Simulation summary

When tetragonal LaNi2P2 (I4/mmm, tetragonal) is calculated with DFT (PBEsol), the unit-cell edge length a is 3.961 Å, the unit cell dimension c is 9.503 Å, the ρ is 7.089 g/cc and the average nearest-neighbor distance is 2.439 Å. Experiment gives it a = 4.014, c = 9.647 Å (room-temperature powder XRD).